Computed values

h-TbInO₃ / PBE / cell parameter a: 6.377 Å / unit cell dimension c: 12.379 Å [experiment: a = 6.309, c = 12.307 Å (273 K, diffraction)]
cubic SiP₂O₇ [#205] / LDA / cell parameter a: 7.624 Å [experiment: a = 7.48 Å (K6_1 type)]
rutile-type MnF₂ / optB88-vdW / cell parameter a: 4.887 Å / unit cell dimension c: 3.312 Å [experiment: a = 4.873 Å (rutile)]
cubic perovskite EuTiO₃ / vdW-DF2 / cell parameter a: 3.988 Å [experiment: a = 3.897 Å (perovskite, cubic or pseudocubic cell)]